CsLiAl2Sb2 (space group P3m1) / r2SCAN, averaged at 300 K / average hole effective mass: 0.34 m0
K3Cu3Sb2 (space group R-3m) / DFT-HSE06 / theoretical band gap: 1.82 eV
Fe2PdGe (space group P4/mmm) / DFT-r2SCAN / net spin moment: 1.43 μB/atom
K3AsO3 (space group P213), temperature: 300 / DFT-r2SCAN / κ$_{L}$ along the highest-κ direction at room temperature (r2SCAN, BTE): 0.71 W/(m·K) / direction-averaged phonon thermal conductivity of the isotopically pure crystal at room temperature from the Boltzmann transport equation with r2SCAN: 0.71 W/(m·K) / r2SCAN BTE 4ph share of heat-carrying phonon scattering at room temperature: 25 % / Λ at κ$_{cum}$/κ$_{L}$ = 0.5 (r2SCAN phonon BTE, 300 K): 8.0 nm
MnCoGe (space group Pnma) / DFT-r2SCAN / D$_{calc}$: 7.96 g cm⁻³ / energy relative to competing phases: 21 meV atom⁻¹ / energy of cohesion: 4.17 eV/atom / N(E$_{F}$): 0.16 per eV per atom
Mg2AuAl3 (space group Cmcm), no spin / DFT-r2SCAN / formation enthalpy: -0.18 eV/atom
monoclinic Li$_{3}$GaF$_{6}$ (space group C2/m) / DFT-PBEsol (remark: without LO-TO splitting) / highest optical phonon frequency at Γ: 543 cm^-1
rhombohedral Na$_{4}$CdAs$_{2}$ (space group R-3m) / a calculation of effective masses (r2SCAN on HSE06's structure, without spin-orbit coupling) / hole effective mass in the lightest direction: 1.15 m0 / maximum eigenvalue of the hole effective-mass tensor: 1.67 m0 / vertical energy spacing from the valence band edge to the next band below: 0.00 eV / minimum energy separation to the next conduction band for states near the CBM: 2.29 eV / smallest energy separation to the next band among states near the valence band maximum: 0.00 eV / r2SCAN mean effective mass m* of the heavier carrier type: 1.28 m0
Cs3Na2H5 (space group I4/mmm) / r2SCAN+rVV10 / net spin moment: 0.00 μB/atom
orthorhombic MgCdSn$_{2}$P$_{4}$ (space group P222$_{1}$) / r2SCAN with independent particles and r2SCAN's gap / independent-particle electronic dielectric constant: 9.64 / spread of the absorption onset energy E$_{onset}$ between polarisations: 0.11 eV
cubic CdPo (space group F-43m) / r2SCAN+rVV10 / hyperbolic window width ΔE: 0.00 eV / chroma: 7 / lightness in CIE L*a*b* colour space: 68 / a*: -6 / b* component in CIE L*a*b* color space: 4 / solar absorptivity of a planar surface: 68 %
tetragonal LiZrSi (space group P4/nmm) / DFT-r2SCAN / net spin moment: 0.00 μB/atom
Au2InPb3 (space group P-4m2) / DFT-r2SCAN / logarithmic average phonon frequency ω$_{log}$ in r2SCAN: 4.8 meV / clean-limit London penetration depth (r2SCAN): 42 nm / ξ$_{clean}$ (r²SCAN): 291 nm / Fermi-surface variation of the superconducting energy gap Δ calculated with r2SCAN: 12 % / r2SCAN product λ⟨ω²⟩ of EPC constant and mean square phonon frequency: 38 meV²
ThBC2P (space group C2) / DFT-r2SCAN / net spin moment: 0.00 μB/atom
orthorhombic BaBiCuS$_{3}$ (space group Cmcm) / DFT-r2SCAN / D$_{calc}$: 5.81 g cm⁻³ / energy relative to competing phases: -9 meV atom⁻¹ / energy of cohesion: 3.94 eV/atom
perovskite FeTiO$_{3}$ (space group Pnma) / r2SCAN+U / largest atomic magnetic moment: 3.42 μ_B / saturation magnetization: 0.00 T / min(E$_{non}$-FM) − E$_{FM}$: -18 meV per magnetic atom [lab value: FeTiO3 (ilmenite, R-3): ordered moment = 4 μB (for Fe)]
tetragonal LaNiSi (space group I4$_{1}$md) / r2SCAN+rVV10 / volume: 20.2 Å3/atom
tetragonal ZnBr$_{2}$ (space group P4$_{1}$2$_{1}$2), temperature: 300 / Boltzmann equation in PET-MAD, on a structure that the potential relaxed and DFT didn't / fractional contribution of the wave-like channel to κ$_{ph}$ at room temperature from the BTE using a machine-learning potential (MLP): 18 % / four-phonon scattering rate normalized to the total rate for heat-carrying phonons at room temperature (BTE with MLP force constants): 27 % / phonon mean free path at 50% cumulative lattice thermal conductivity at room temperature (BTE, machine-learning potential): 7.2 nm
monoclinic In(TeO$_{3}$)F (space group P2$_{1}$/c) / DFT-HSE06 / theoretical band gap: 4.86 eV
hexagonal BaGaSn (space group P6$_{3}$mc) / DFT-r2SCAN / transport spin polarisation P$_{t}$ (negative for minority spin): 0.0 %
monoclinic Hf$_{2}$Ge$_{2}$Te$_{5}$Se (space group Cm), gap: G0W0, wavelength: 1064, thickness: 500 / derived from G0W0@r2SCAN / theoretical QP gap at the G0W0 level: 0.67 eV
MgAl2C2 (space group P63/mmc) / DFT-r2SCAN / volume: 11.6 Å3/atom [lab value: MgAl2C2 (P-3m1): volume = 11.49 Å³/atom (298 K, diffraction)]
tetragonal KTaN$_{2}$ (space group I-42d) / DFT-r2SCAN / formation enthalpy: -1.11 eV/atom
tetragonal SrSiP$_{2}$ (space group I-42d) / DFT-PBE / net spin moment: 0.00 μB/atom
Zr5Te4 (space group I4/m) / r2SCAN+rVV10, from the optical spectrum / Drude plasma frequency: 2.53 eV
NiSi4 (space group R-3m) / DFT-r2SCAN / D$_{calc}$: 3.68 g cm⁻³ / energy relative to competing phases: 103 meV atom⁻¹ / energy of cohesion: 4.77 eV/atom / N(E$_{F}$): 0.30 per eV per atom
Hg3SnF6 (space group P-1) / rev-vdW-DF2 / D$_{calc}$: 6.97 g cm⁻³ / energy relative to competing phases: 0 meV atom⁻¹
VTcO6 (space group P1) / DFT-r2SCAN / volume: 12.4 Å3/atom
orthorhombic Zn$_{4}$TiSnO$_{8}$ (space group Pmc2$_{1}$) / PBE0 / net spin moment: 0.00 μB/atom
tetragonal AcOBr (space group P4/nmm) / r2SCAN+rVV10 / theoretical direct band gap: 4.58 eV
triclinic Mg(ClO$_{2}$)$_{2}$ (space group P-1) / DFT-r2SCAN / D$_{calc}$: 2.70 g cm⁻³ / energy relative to competing phases: 249 meV atom⁻¹ / energy of cohesion: 2.93 eV/atom
tetragonal Mg$_{4}$ReN$_{5}$ (space group I4/m) / r2SCAN+rVV10 / electron effective mass m*: 0.42 m0